Computed values

HSE06 hybrid DFT predicts that trigonal AuPbAs (space group P3m1) has a calculated band gap of 0.00 eV.
DFT (PBEsol) predicts that cubic ZrRuCoAl (space group F4̄3m) has a lowest optical phonon at the zone centre (negative if imaginary) of 217.8 cm⁻¹.
SG4 gives monoclinic AlB₃P₃As (space group Pm) a lowest optical phonon at the zone centre (negative if imaginary) of 22.06 cm⁻¹.
PET-OMAD-S (machine-learned potential) predicts that Ga7P2As5 (space group R3m) (remark: without LO-TO splitting) has a highest zone-center phonon frequency of 356 cm⁻¹.
DFT (PBEsol) gives tetragonal AuPd (space group I4₁/amd) a density of states within about 0.2 eV of the Fermi level of 0.830 states/eV per atom, a Drude plasma energy (mean over directions) of 4.858 eV, a Drude plasma energy (in the basal plane) of 4.952 eV, a Drude plasma energy (along c) of 4.665 eV, a resistivity times mean free path, ρλ (mean over directions) of 15.58 10⁻¹⁶ Ω m² and a resistivity times mean free path, ρλ (in the basal plane) of 15.17 10⁻¹⁶ Ω m².
r2SCAN+D3(BJ) gives trigonal ZrSnS₄ (space group P3m1) (1/1 SL) a calculated band gap of 1.34 eV.
MACE-MPA-0 (machine-learned potential) gives tetragonal Y₂CuZn (space group P4/mmm) a shear modulus (Hill average) of 33.28 GPa, a Young's modulus (Hill average) of 85.17 GPa, an elastic constant C11 of 98.90 GPa, an elastic constant C12 of 49.35 GPa, an elastic constant C13 of 48.38 GPa and an elastic constant C33 of 90.54 GPa.
DFT (PBEsol) predicts that monoclinic Ta₃NbCN₃ (space group Pm) has a density of 13.29 g/cm³, a mean distance to the nearest neighbour of 2.210 Å, a lattice constant a of 5.110 Å, a lattice constant b of 2.951 Å, a lattice constant c of 5.714 Å and a β of the conventional cell of 90.03 °.
HSE06 hybrid DFT predicts that trigonal KPbTlBr₆ (space group P312) has a calculated band gap of 2.29 eV.
r2SCAN meta-GGA gives triclinic NaAgHgGeSSe₃ (space group P1) (remark: doubtful: the cell and its end members may not have kept one structure) an energy of mixing from Ag2HgGeSSe3 and Na2HgGeSSe3 in the Cm structure of 8.342 meV/atom.
evGW0@r2SCAN predicts that rhombohedral Hg₂Zn₃S₅ (space group R3m) has a calculated band gap of 1.58 eV.
r2SCAN meta-GGA predicts that hexagonal SrAg₅ (space group P6/mmm) (constrained to the SrMg₅ lattice) has a mean distance to the nearest neighbour of 3.169 Å and a mean distance from the Ag site to its first shell of neighbours of 3.090 Å.
DFT (PBEsol) gives monoclinic MgHgS₂ (space group Cm) a mean electron effective mass of 0.15 electron masses.
r2SCAN meta-GGA gives Cs2KAc3Te6 (space group C2/m) a lattice constant a of 8.479 Å, a lattice constant b of 14.68 Å, a lattice constant c of 9.191 Å, a density of 5.342 g/cm³, a mean distance to the nearest neighbour of 3.462 Å and a β of the conventional cell of 107.9 °.
PET-MAD-S 1.6 (machine-learned potential) predicts that hexagonal Nb₄InC₂P (space group P6̄m2) has an elastic constant C44 of 104.4 GPa, a Poisson's ratio (Hill average) of 0.245, a longitudinal speed of sound in a polycrystal of 6.072 km/s, a transverse speed of sound in a polycrystal of 3.531 km/s and an elastic Debye temperature of 474.8 K.
r2SCAN meta-GGA gives cubic LaFeO₃ (space group Pm3̄m) a net magnetic moment of 0.83 μB per atom. In experiments on LaFeO3 (orthorhombic perovskite, Pnma), the saturation moment per atom is 0.0088 μB (single crystal, in a saturating field, weak ferromagnetic moment of canted antiferromagnet, bulk).
DD-r2SCANH predicts that AgNCS (space group P21/m) has a calculated band gap of 4.07 eV. As measured, AgNCS (C2/c) has a band gap of 3.4 eV (powder, nanostructure, diffuse reflectance).
DFT-LDA predicts that trigonal AlSiP (space group P3m1) (-4.5% uniaxial strain parallel to [0001]) has a volume of 19.4 Å³ per atom.
r2SCAN meta-GGA predicts that tetragonal ScZrRuCo (space group P4mm) (remark: without LO-TO splitting) has a highest zone-center phonon frequency of 309 cm⁻¹.
DFT (PBEsol) gives rhombohedral In₂Ga₃As₃Sb₂ (space group R3m) (remark: without LO-TO splitting) a highest zone-center phonon frequency of 253 cm⁻¹.
r2SCAN+D3(BJ)-ATM predicts that rhombohedral Rb₃Sc₂AlSb₃H₃ (space group R3) has a calculated band gap of 1.84 eV.
r2SCAN meta-GGA gives tetragonal HfZr₂SnO₈ (space group P4̄2m) (remark: doubtful: two programs disagree under PBEsol) a hole mass (harmonic mean over directions) of 2.950 m_e.
r2SCAN meta-GGA predicts that orthorhombic CsMgAuTe₂ (space group Cmme) (remark: doubtful) has a hole mass (harmonic mean over directions) of 0.684 m_e.
DFT-LDA gives tetragonal FeCo₂AlC (space group P4/mmm) (remark: doubtful: it includes the strain energy of another functional's geometry) a formation energy of -0.28 eV per atom.